Simulation summary

Task: estimate the HSE06@PBE result for WMoS2Te2 (Cm) (biaxially strained by +1.5% in the (100) plane).
Answer: calculated energy gap 1.07 eV

Task: estimate the PET-OMat-S (machine-learned potential) result for the platinum manganese oxide PtMnO4 (Cmmm) (remark: without LO-TO splitting).
Answer: highest phonon wavenumber at q = 0 (without LO–TO splitting) 644 cm^-1

Task: estimate the DFT-PBE result for In2GaP2As (Imm2) (biaxially strained by -0.75% in the (001) plane).
Answer: strain energy 0.867 meV atom⁻¹ and mean biaxial stress (tension positive) -0.690 GPa

Task: estimate the PBE+U result for the cobalt indium aluminum oxide Co4InAlO7 (P63/mmc).
Answer: unit-cell edge length a 3.307 Å and lattice constant c 32.74 Å

Q: What does PBE+D3(BJ) give for the indium gallium nitride InGa3N4 (P3m1) (uniaxial [0001] strain of -1%)?
A: The calculated lowest direct bandgap is 0.897 eV.
In the lab, InGa3N4 (alloy, P63mc) shows a band gap of 2.55 eV (film, 105 nm, 295 K, optical transmission).

Q: What does DFT (LDA) give for the hafnium titanium silicide HfTiSi2 (Cmmm)?
A: The ΔEf is -0.58 eV per atom.

Task: estimate the DFT-r2SCAN result for an isolated sheet of tantalum nickel selenide Ta2NiSe5 (cell parameters taken from Ta2NiS5) (remark: doubtful).
Answer: workfunction 4.94 eV

Task: estimate the HSE06@PBE result for TlAlPAs (Pmm2).
Answer: calculated energy gap 0.75 eV